compound, symmetry, system, method, remark, result, observed
Ga3Te4, C2/m, -, r2SCAN meta-GGA, -, density of states within about 0.2 eV of the Fermi level 0.206 states/eV per atom, -
Ga7 P6 Sb1, "Cm, No. 8", -, DFT (PBEsol), doubtful, hole mass (harmonic mean over directions) 0.292 m_e, -
Mo1 Se2, "P-6m2, No. 187", under 1.5 GPa pressure, rev-vdW-DF2, -, hole mass (harmonic mean over directions) 1.312 m_e; median energy of the optical transitions 3.599 eV, "Mo1 Se2 (P63/mmc): hole mass 0.6 m_e (monolayer, 80 K, micro-ARPES)"
Ba1 Pd1 S2, "Cmcm, No. 63", (001)-plane biaxial strain: -3%, TASK, doubtful, hole mass (harmonic mean over directions) 1.458 m_e, -
Cd4 Mg1 S8 Zn3, "P3m1, No. 156", under uniaxial strain of +0.8% in the [0001] direction, GAM, -, calculated smallest direct gap 1.713 eV, -
Bi1 In2 Sr2, "Cmmm, No. 65", -, r2SCAN meta-GGA, -, volume 33 Å³ per atom, -
Cl4 In2 K1 Tl1, "P2/m, No. 10", -, r2SCAN meta-GGA, -, elastic Debye temperature 134.0 K, -
Al1 Cu1 Hg2 Te4, "Pmn21, No. 31", under uniaxial strain of -1% in the [100] direction, HSE06 hybrid DFT, -, calculated band gap 0.9 eV, -
B2 O6 Pt1 Sr1, "R-3, No. 148", (0001)-plane biaxial strain: -2.4%, r2SCAN meta-GGA, -, volume 11 Å³ per atom, -
Ag1 Al1 O2, "P63/mmc, No. 194", -, r2SCAN meta-GGA, -, mean electron effective mass 0.52 electron masses, -
Mn2Co3Al, Cmmm, -0.5% uniaxial strain along [001], PBEsol+DMFT, -, largest lasting moment of a d shell in the paramagnet 3.148 μB; largest instantaneous moment of a d shell 3.394 μB, -
Cd6 Mg1 S8 Zn1, "P-42m, No. 111", -, DFT (PBEsol), -, hole mass (harmonic mean over directions) 0.352 m_e, -
In12C2P3N, P1, +2.4% biaxial strain in the (001) plane, r2SCAN meta-GGA, -, volume 21 Å³ per atom, -
Al5 Mn2 Sc1, "I4/mmm, No. 139", "under biaxial strain of +1.6% in the (001) plane, other dimensions fixed", PBEsol+DMFT, -, largest lasting moment of a d shell in the paramagnet 2.744 μB; largest instantaneous moment of a d shell 3.103 μB, -
As1 Hf6 P3 Sc2, "Amm2, No. 38", -, TM, -, density of states within about 0.4 eV of the Fermi level 0.631 states/eV per atom, -
Ag1 As2 In3 Te2, "P-4m2, No. 115", -, r2SCAN meta-GGA, -, formation energy -0.4 eV per atom, -